Simulation summary

formula & symmetry & case & method & remark & result & experiment \\
\hline
Pd1 Pt1 Y2 & Pmc2$_{1}$ & - & r2SCAN meta-GGA & - & electric field gradient V$_{zz}$ at Pt -17.5 ×10²¹ V/m²; η of the EFG at Pt 0.70 & - \\
Ag2 Ba3 Ca2 & C2/m & - & r2SCAN meta-GGA & - & electric field gradient V$_{zz}$ at Ca 1.09 ×10²¹ V/m²; η of the EFG at Ca 0.31; Ca NQCC (absolute value) 1.08 MHz; Ca NQR frequency ν$_{NQR}$ (highest line) 0.229 MHz; electric field gradient V$_{zz}$ at Ag -4.55 ×10²¹ V/m²; η of the EFG at Ag 0.02 & - \\
Al1 Ru2 Sc8 & Imm2 & - & r2SCAN meta-GGA & - & A^U 1.8 & - \\
Pb1 S3 & P2$_{1}$/m & free carriers (electrons) & r²SCAN+SOC & The undoped crystal's own electrons and holes change the coefficient by 10 μV/K or more up to 10¹⁸ per cm³ at 600 K and up to 10¹⁹ at 900 K, and the second set's often at heavier doping and lower temperature too. Those values hang on the gap, and on giving electrons and holes the same relaxation time. r2SCAN usually makes a gap too narrow. HSE06 gives these bands a gap of 0.60 eV & maximum power factor divided by relaxation time at 900 K with a Seebeck coefficient magnitude of at least 100 μV/K 23 ×10¹⁰ W/(m K² s) & - \\
rutile ZnF$_{2}$ & - & H$_\text{i}$ center, in the growth regime where the defect forms most readily & r²SCAN with HSE06 band edges & - & defect formation enthalpy with the Fermi energy at midgap 0.53 eV & - \\
Co1 Fe1 Ga1 Ir1 & F$\bar{4}$3m & - & r2SCAN meta-GGA & - & lowest plasmon energy 15.39 eV & - \\
CdCN$_{3}$H$_{6}$Br$_{3}$ & C2/c & positive charge carriers (holes) & r²SCAN+SOC & - & peak τ-scaled power factor σS²/τ at 900 K 16 ×10¹⁰ W/(m K² s) & - \\
Bi3Ir3O11 & Pn-3 & - & r2SCAN meta-GGA & - & electric field gradient V$_{zz}$ at Ir 16.2 ×10²¹ V/m²; η of the EFG at Ir 0.84; Ir NQCC (absolute value) 320 MHz; Ir NQR frequency ν$_{NQR}$ (highest line) 178 MHz & - \\
B2 TiCo & Pm-3m & - & BEEF-vdW & - & enthalpy of formation -0.39 eV/atom & formation enthalpy = -82.6 kJ/mol (298 K, direct synthesis calorimetry) \\
NaZn(CO$_{3}$)(OH) & Pc & evaluated at temperature T = 300 K & r2SCAN meta-GGA & - & κ$_{ph}$ ∥ a 2.4 W/(m K) & - \\
pyrite-type FeSe$_{2}$ & - & V$_\text{Se}$ center, in the growth regime where the defect forms most readily & r²SCAN with HSE06 band edges & - & defect formation enthalpy with the Fermi energy at midgap 2.14 eV & - \\
Au2 Pd6 Si1 & Amm2 & recoil-free γ-ray resonance absorption by gold-197 & r2SCAN meta-GGA & - & Au Mössbauer ΔE$_{Q}$ -0.53 mm/s; electric field gradient V$_{zz}$ at Au -4.98 ×10²¹ V/m²; η of the EFG at Au 0.14 & - \\
Au1 B1 Pt3 & C2/m & - & r2SCAN meta-GGA & - & electric field gradient V$_{zz}$ at Au 11.7 ×10²¹ V/m²; η of the EFG at Au 0.00; Au NQCC (absolute value) 155 MHz; Au NQR frequency ν$_{NQR}$ (highest line) 77.6 MHz; electric field gradient V$_{zz}$ at B -0.37 ×10²¹ V/m² & - \\
BaNiO2 & Cmcm & interstitial Ba, in the growth that favours it most & r²SCAN with HSE06 band edges & further charges may be stable & defect formation energy of the +2 charge state for E$_{F}$ at the valence band edge 2.04 eV; defect formation energy of the +1 charge state for E$_{F}$ at the valence band edge 3.59 eV & - \\
Fe6 Ga1 Ge1 & P$\bar{6}$m2 & - & r²SCAN+SOC & - & orbital magnetic moment of gallium with spins along c -0.002 μB; orbital contribution to the Ga magnetic moment with spins oriented along the a axis -0.002 μB & - \\
HgTe & P3221 & electrons & HSE06+SOC & - & peak τ-scaled power factor σS²/τ at 900 K 68 ×10¹⁰ W/(m K² s) & - \\
Co1 Cu1 Ga1 Ti1 & F$\bar{4}$3m & - & r²SCAN+SOC & - & μ$_{orb}$ of Ti (spins ∥ [1 $\bar{1}$ 1]) -0.011 μB & - \\
SnS2 & R-3m & holes & HSE06+SOC & - & peak τ-scaled power factor σS²/τ at 300 K 63 ×10¹⁰ W/(m K² s); peak τ-scaled power factor σS²/τ at 600 K 110 ×10¹⁰ W/(m K² s); peak τ-scaled power factor σS²/τ at 900 K 130 ×10¹⁰ W/(m K² s) & - \\
P-3m1 Sb2Te(0001) on F-43m BAs(111)B & - & - & r²SCAN+rVV10 with HSE06 band edges & this method failed a lab check: a barrier's change between two metals on one substrate & φ$_{Bn}$ 1.43 eV; φ$_{Bp}$ 0.32 eV & - \\
Ca2 In3 Ir2 & C2/m & - & r2SCAN meta-GGA & - & electric field gradient V$_{zz}$ at Ir -20.7 ×10²¹ V/m²; η of the EFG at Ir 0.74 & - \\
Cs3BaHg2Cl9 & P-3m1 & - & r²SCAN+rVV10 & - & Hg NQCC (absolute value) 6.10 MHz; Hg NQR frequency ν$_{NQR}$ (highest line) 3.05 MHz & - \\
PbTi2O6 & C2/m & Nb on Ti's site, in equilibrium with the phases into which the crystal would decompose & r²SCAN with HSE06 band edges & further charges may be stable & defect formation energy of the +1 charge state for E$_{F}$ at the valence band edge -1.75 eV; defect formation energy of the 0 charge state for E$_{F}$ at the valence band edge 0.47 eV & - \\
Co3 Fe2 Mn1 & P4/mmm & - & r²SCAN+SOC & - & orbital magnetic moment of manganese with spins along c 0.012 μB; orbital magnetic moment of iron with spins along c 0.049 μB; orbital contribution to the Mn magnetic moment with spins oriented along the a axis 0.013 μB; orbital contribution to the Fe magnetic moment with spins oriented along the a axis 0.049 μB & - \\
AuInS2 & P63/mmc & - & HSE06+SOC & - & intrinsic σ/τ at 900 K 0.00016 ×10¹⁸ per Ω m s & - \\
Ag1 Al2 Cu1 Te4 & I$\bar{4}$ & Mn$_\text{Cu}$ center & r²SCAN+rVV10 with HSE06 band edges & - & transition level ε(+/0) measured from the VBM 1.76 eV; donor ionization energy (+/0) 0.36 eV & - \\
Ru1 Se4 V1 & P1 & - & r²SCAN+rVV10 & - & enthalpy of formation -0.66 eV/atom & - \\
RbI2 & I4/mmm & - & r²SCAN+rVV10 shifted to the HSE06 gap & - & ordinary-ray index of refraction at a wavelength of 589 nm 1.81; index of refraction along c at a wavelength of 589 nm 7.42 & - \\
As2 Cr1 Ni1 Sr1 & I$\bar{4}$m2 & - & r²SCAN+SOC & - & magneto-crystalline anisotropy energy density K$_{MCA}$ 0.27 MJ/m³; magnetocrystalline energy 0.084 meV per magnetic atom; μ₀H_K 2.9 T; magnetic hardness parameter κ 2.46; theoretical limit of the magnetic energy product (BH)_max 11 kJ/m³ & - \\
In2 O9 Sc4 & P$\bar{3}$c1 & V$_\text{Sc}$ center, 4d site at (1/3, 2/3, 0.31) & HSE06 hybrid DFT & further charges may be stable & transition level ε(+/−) measured from the VBM 1.54 eV; transition level ε(+/−) measured down from the CBM 3.88 eV & - \\
I1 O1 Pr1 & P4/nmm & - & r²SCAN+rVV10 and r²SCAN & - & polaron mass for electrons 2.7 m_0 & - \\
Ge1 Ir1 Zr1 & Pnma & recoil-free γ-ray resonance absorption by iridium-193 & r2SCAN meta-GGA & - & Ir Mössbauer ΔE$_{Q}$ -1.37 mm/s; electric field gradient V$_{zz}$ at Ir -8.26 ×10²¹ V/m²; η of the EFG at Ir 0.69 & - \\
C1 La2 Mg1 Mn1 & P4/mmm & - & r²SCAN+SOC & - & orbital magnetic moment of manganese with spins along c -0.004 μB; orbital magnetic moment of carbon with spins along c -0.001 μB; orbital contribution to the Mn magnetic moment with spins oriented along the a axis -0.001 μB; orbital contribution to the C magnetic moment with spins oriented along the a axis -0.002 μB & - \\